Simulation summary

* Pb3Hf2TiO9 (P3m1): GGA-PBEsol density 9.643 g/cm³, mean distance to the nearest neighbour 2.077 Å, lattice constant a 5.724 Å, lattice constant c 7.104 Å, mean distance from Hf to its 6 nearest neighbours 2.072 Å
* orthorhombic germanium(IV) selenide (GeSe2) (Fdd2, #43), (010) face, 15.7 Å thick film: GGA-PBEsol ionization potential 5.8 eV
* tetragonal Fe2CoNi(110) surface (P4/mmm, #123), 6.2 Å thick film: AM05 density of states within about 0.2 eV of the Fermi level 0.952 states/eV per atom, spin polarisation near the Fermi level -58.63 %, largest spin moment on one atom 2.930 μB
* monoclinic VSnS2Se2 (Pm, #6), two-dimensional (2D) nanosheet, 1-layer-thick film: PET-OMat-S (machine-learned potential) (remark: doubtful: it includes the strain energy of another functional's geometry) energy of formation -0.5 eV per atom
* D03 Fe3Ga: SevenNet-0 (machine-learned potential) volume 12 Å³ per atom [expt.: Fe3Ga (Pm-3m): volume = 12.67 Å³/atom (diffraction)]
* tetragonal Si2CO2 (I-4m2, #119), two-dimensional (2D) nanosheet, 1-layer-thick film: revPBE+D3(BJ) energy of formation -1.5 eV per atom
* monoclinic W2MoSi6(100) surface (C2/m, #12), 7.8 Å thick film: PET-OMat-S (machine-learned potential) surface energy 2.2 J/m²
* trigonal Al2GaP2As(11-20) surface (P3m1, #156), 7.8 Å thick film: SCAN electron affinity 4.3 eV
* rhombohedral MoSn3S8 (R-3m, #166), P_S defect (next to 3 Sn), substituted fraction x = 1/16: GGA-PBE substitution energy 1.3 eV
* rhombohedral ScFeCl6 (R3, #146): DFT-LDA energy of formation -1.7 eV per atom
* Ga4Se3S, neutral Vac_S defect in a sheet, 32 atoms per supercell: HSE06@PBE calculated widest gap near the Fermi level 1.591 eV, calculated gap between filled and empty levels 1.591 eV
* Ga (Cmce), (010) surface, 7.7 Å film: PET-OMAD-S (machine-learned potential) surface energy 0.8 J/m² [expt.: Ga (Cmce): mean surface energy = 0.767 J/m² (283 to 293 K)]
* Pb3SeTe2 (P-3m1), (10-10) surface, 15.5 Å film: DFT-LDA electron affinity 4.3 eV
* Cd2TeSe (C222), under -3.6% of biaxial strain in the (110) plane ({100} on the underlying cubic axes): GGA-PBEsol lattice constant a 6.077 Å, lattice constant b 6.595 Å, lattice constant c 6.043 Å
* kyanite (Al2SiO5) (P-1, #2): GGA-PBEsol calculated widest gap near the Fermi level 5.530 eV, calculated gap between filled and empty levels 5.530 eV [expt.: band gap = 9.4 eV (kyanite, 300 K, normal-incidence specular reflectance)]
* monoclinic PtCu2Al2 (C2/m, #12): GGA-PBE energy of formation -0.5 eV per atom
* monoclinic BiSbS3 (Cm, #8), two-dimensional (2D) nanosheet, 3L: HSE06@PBE (remark: doubtful) electron affinity 5.3 eV
* rhombohedral InGaAl2O6 (R3, #146), Cd_In defect, substituted fraction x = 1/4: GGA-PBE lattice constant a 5.061 Å, lattice constant c 13.76 Å, mean distance from the doped site to its 6 nearest neighbours 2.273 Å, change in volume per atom 0.456 %
* trigonal NbMoSSe3 (P3m1, #156), neutral Mo_Nb defect, 24 atoms per supercell: rev-vdW-DF2 (remark: doubtful) density of states within about 0.4 eV of the Fermi level 0.325 states/eV per atom
* B1 lanthanum monotelluride, Br_Te defect, substituted fraction x = 1/16: rSCAN density of states within about 0.4 eV of the Fermi level 0.693 states/eV per atom
* Bi3SbTe3Se3, sheet: GGA-PBEsol ionization potential 5.3 eV
* rhombohedral InGaS3(11-20) surface (R3c, #161), 6.4 Å thick film: PW91 ionization potential 6.2 eV
* trigonal CaZn2Sb2(10-11) surface (P-3m1, #164), 3.5 Å thick film: GGA-PBE ionization potential 4.3 eV
* NbSe2 (P63/mmc), sheet, 2 layers: r2SCAN+D3(BJ)-ATM cleavage energy 0.3 J/m²